antiperovskite Fe3ZnN: calculated and measured properties

Net moment: calculated: GGA-PBEsol 0.9 μB/atom; revPBE 1.218 μB/atom; r²SCAN 1.413 μB/atom | expt.: 0.9576 μB (saturation moment per atom, 5 K, magnetometry)